Computed values

Crystal; Space group; Functional; Remark; Highest Γ-point phonon frequency [cm^-1]; measured
Na2CO3; P63/mmc; HSE06 hybrid DFT; without LO-TO splitting; 1500; Na2CO3 (C2/m): highest zone-centre phonon = 1425 cm⁻¹ (film, 80 K, infrared absorption)
trigonal Cs2PbF6; No. 164; r2SCAN meta-GGA; without LO-TO splitting; 500; -
trirutile Li2TiF6; -; r²SCAN+rVV10; without LO-TO splitting; 715; -